With r2SCAN meta-GGA, we obtain for rhombohedral ScAlO3 in R3c (remark: doubtful) a mean electron effective mass of 3.04 m_e.
Calculations on InAl3N4 in Cm (+1.5% uniaxial strain along [010]) with r2SCAN meta-GGA yield a mean electron effective mass of 0.25 m_e.
Calculations on tetragonal B3P2As in I-4m2 (uniaxial ε_[100] = +1%, ε⊥ = 0) with r2SCAN meta-GGA yield a mean electron effective mass of 0.32 m_e.
Calculations on monoclinic La2YAlO6 in C2/m (fixed La2ScAlO6 cell) with r2SCAN meta-GGA yield a mean electron effective mass of 1.01 m_e.
Calculations on hexagonal SrCaO2 in P-6m2 with PBE+D3 yield a mean electron effective mass of 0.73 m_e.
Calculations on Ga4AlP5 in Cm (+1% biaxial strain in the (001) plane) with DFT (PBEsol) (remark: doubtful) yield a mean electron effective mass of 0.27 m_e.
Calculations on rhombohedral ScAlN2 in R-3m (under 12 GPa) with DFT (PBEsol) yield a mean electron effective mass of 0.33 m_e.
With DFT (PBEsol), we obtain for monoclinic CdZnS2 in Pm a mean electron effective mass of 0.14 m_e.
Calculations on orthorhombic Sr2HfTiO6 in Pmm2 ((001)-plane biaxial strain: -3%) with SCAN (remark: doubtful) yield a mean electron effective mass of 1.62 m_e.
Calculations on monoclinic Al8Te2Se3S3 in Cm ((100)-plane biaxial strain: -1.5%) with rev-vdW-DF2 yield a mean electron effective mass of 0.46 m_e.
Calculations on Hf8O13 in R-3 with vdW-DF2 yield a mean electron effective mass of 0.47 m_e.
Calculations on a two-dimensional structure of Zr2S3Se (ε_biax = -0.8% in plane) with LDA (VWN) (remark: doubtful) yield a mean electron effective mass of 1.20 m_e.
Calculations on hexagonal Na2S in P6_3/mmc (under 8 GPa) with DFT (PBE) yield a mean electron effective mass of 0.26 m_e.
With r2SCAN meta-GGA, we obtain for orthorhombic K2PO3F in Pnma a mean electron effective mass of 0.53 m_e.
With DFT (PBE), we obtain for tetragonal CsRbCl2 in P4/mmm ((001) plane strained biaxially by +2%, remaining dimensions unchanged) a mean electron effective mass of 0.38 m_e.
With LAK, we obtain for SrBi2TiO6 in R32 a mean electron effective mass of 1.01 m_e.
With SCAN, we obtain for monoclinic ScLuAl2O6 in P2_1/c a mean electron effective mass of 0.52 m_e.
Calculations on monoclinic W2Mo2S7Se in Pm with DFT-LDA (remark: doubtful: the k-points may have missed a band edge, or a crossing of bands) yield a mean electron effective mass of 0.59 m_e.
Calculations on tetragonal Ba2CaWS6 in I4/m ((100)-plane biaxial strain: +1%) with rSCAN (remark: doubtful) yield a mean electron effective mass of 0.44 m_e.
With optB88-vdW, we obtain for hexagonal HfSiC2 in P6_3mc ((0001)-plane biaxial strain: +0.8%) a mean electron effective mass of 0.33 m_e.
With DFT (PBEsol), we obtain for orthorhombic ZnSnO3 in Pca2_1 a mean electron effective mass of 0.15 m_e.
With DFT-LDA, we obtain for trigonal LaBiSc2O6 in P-3m1 a mean electron effective mass of 0.52 m_e.
Calculations on trigonal GaBP2 in P3m1 with DFT (PBE) yield a mean electron effective mass of 0.32 m_e.
Calculations on InScN2 in C2/m with DFT (PBEsol) yield a mean electron effective mass of 0.44 m_e.
With DFT (PBE), we obtain for trigonal SnGeSi2S8 in P3 a mean electron effective mass of 0.28 m_e.
Calculations on rhombohedral K2O6BrCl in R3m (uniaxial ε_[1-100] = +3.6%, ε⊥ = 0) with DFT-LDA yield a mean electron effective mass of 1.04 m_e.
With DFT (PBEsol), we obtain for monoclinic Cu3In2AlO6 in C2/m a mean electron effective mass of 0.50 m_e.
Calculations on rhombohedral CsBiF6 in R-3 with DFT-LDA yield a mean electron effective mass of 0.93 m_e.
With WC, we obtain for rhombohedral YAlO3 in R32 a mean electron effective mass of 0.48 m_e.
Calculations on monoclinic Sc3GaAlN5 in Cm with DFT-LDA yield a mean electron effective mass of 0.37 m_e.
Measurements on BiTeCl (P63mc) find an electron mass of 0.2 m_e (doped, in the basal plane, Shubnikov-de Haas oscillations). Calculations on hexagonal BiTeCl in P6_3mc with r²SCAN+SOC yield a mean electron effective mass of 0.46 m_e.
Calculations on GaAlO3 in R3m with PBE+D4 yield a mean electron effective mass of 0.32 m_e.